monoclinic Hf6CN3 in Pm, no. 6, +1.5% biaxial strain in the (100) plane, other dimensions held by r2SCAN meta-GGA → DOS near EF (about ±0.2 eV) 0.375 states/eV per atom, direction-averaged in-plane stress σip (positive for tension) 7.664 GPa
tetragonal Hf2TiN2O in I4/mmm, no. 139 by r2SCAN meta-GGA → DOS near EF (about ±0.2 eV) 0.460 states/eV per atom
trigonal GaBNSb in P3m1, no. 156, +5.4% shear strain between [11-20] and [1-100] by DFT (PBEsol) → DOS near EF (about ±0.2 eV) 0.147 states/eV per atom, σ_shear 3.563 GPa, average vF 4.584 10⁵ m/s
monoclinic FePtPdNi in P2/m, no. 10, +1.5% uniaxial strain along [100] by DFT-LDA → DOS near EF (about ±0.2 eV) 1.136 states/eV per atom, average vF 2.892 10⁵ m/s, spin polarisation near the Fermi level -58.49 %, largest local spin magnetic moment μ_spin 2.900 Bohr magnetons
HfAgGa2 in P4/mmm, +1.5% biaxial strain in the (001) plane by revTPSS → DOS near EF (about ±0.2 eV) 0.329 states/eV per atom, average vF 7.038 10⁵ m/s
TaMoSe3Te in P3m1 by DFT-LDA → DOS near EF (about ±0.2 eV) 0.453 states/eV per atom
SnCdSeTe in Cm by DFT (PBEsol) → DOS near EF (about ±0.2 eV) 0.141 states/eV per atom
hexagonal close-packed La, +1.6% biaxial strain in the (0001) plane, other dimensions held by TPSS → DOS near EF (about ±0.2 eV) 2.028 states/eV per atom
PbNbO3 in Pm-3m by DFT (PBEsol) → DOS near EF (about ±0.2 eV) 0.391 states/eV per atom, G_VRH 34.16 GPa, VRH-averaged elastic modulus E 96.84 GPa, elastic tensor component C11 348.1 GPa, elastic tensor component C12 119.8 GPa, elastic tensor component C44 10.43 GPa
cubic Fe4N in Pm-3m, no. 221, +1% uniaxial strain along [001] by DFT (PBE) → DOS near EF (about ±0.2 eV) 0.866 states/eV per atom, spin polarisation near the Fermi level -67.31 %, largest local spin magnetic moment μ_spin 2.946 Bohr magnetons; vs experimental value: unstrained Fe4N (E2_1 cubic, Pm-3m): ordered moment 2.01 μB (for Fe, 3c site)
rhombohedral NiRu in R-3m, no. 166 by DFT-LDA → DOS near EF (about ±0.2 eV) 1.340 states/eV per atom, average vF 3.658 10⁵ m/s
tetragonal Ni8CN in P4/mmm, no. 123, spins ferromagnetic by DFT-LDA → DOS near EF (about ±0.2 eV) 1.608 states/eV per atom, spin polarisation near the Fermi level -34.94 %, largest local spin magnetic moment μ_spin 0.588 Bohr magnetons
ZrTi3Si3Ge in Pm, +3.6% biaxial strain in the (001) plane by rSCAN → DOS near EF (about ±0.2 eV) 0.380 states/eV per atom
HfTiCN in R3m by r2SCAN meta-GGA → DOS near EF (about ±0.2 eV) 0.291 states/eV per atom, average vF 6.757 10⁵ m/s
rhombohedral HgZrH6 in R-3m, no. 166 by DFT (PBE) → DOS near EF (about ±0.2 eV) 0.204 states/eV per atom
hexagonal CrNbS4 in P-6m2, no. 187, at 6 GPa by r2SCAN meta-GGA (remark: doubtful) → DOS near EF (about ±0.2 eV) 0.441 states/eV per atom
orthorhombic YV2CoH6 in Amm2, no. 38 by PBEsol+U → DOS near EF (about ±0.2 eV) 0.383 states/eV per atom, spin polarisation near the Fermi level -8.99 %, largest local spin magnetic moment μ_spin 0.929 Bohr magnetons
fcc Ir by DFT (PBE) → DOS near EF (about ±0.2 eV) 0.951 states/eV per atom, average vF 7.723 10⁵ m/s, G_VRH 208.4 GPa, VRH-averaged elastic modulus E 519.3 GPa, elastic tensor component C11 546.1 GPa, elastic tensor component C12 238.0 GPa; vs experimental value: shear modulus 220.41 GPa (298 K, average of experimental values), Young's modulus 528 GPa, C11 590 GPa (fcc), C12 242 GPa (fcc, 298 K)
tetragonal ordered SrPd2AsSb0.5P0.5 in P4mm, no. 99, +0.8% biaxial strain in the (100) plane by rSCAN → DOS near EF (about ±0.2 eV) 0.416 states/eV per atom
Ti3Co2NiSi3 in Amm2, +0.75% biaxial strain in the (001) plane by r2SCAN meta-GGA → DOS near EF (about ±0.2 eV) 0.659 states/eV per atom
orthorhombic V2SnPbH2 in Pmm2, no. 25 by DFT (PBEsol) → DOS near EF (about ±0.2 eV) 0.902 states/eV per atom, spin polarisation near the Fermi level 31.64 %, largest local spin magnetic moment μ_spin 0.944 Bohr magnetons
tetragonal La2ScFeO6 in P4/mmm, no. 123 by DFT (PBEsol) → DOS near EF (about ±0.2 eV) 0.358 states/eV per atom, spin polarisation near the Fermi level -75.58 %, largest local spin magnetic moment μ_spin 2.139 Bohr magnetons
rhombohedral Pb3Ge7 in R3m, no. 160 by AM05 → DOS near EF (about ±0.2 eV) 0.153 states/eV per atom
TaW4 in C2/m by DFT (PBEsol) → DOS near EF (about ±0.2 eV) 0.376 states/eV per atom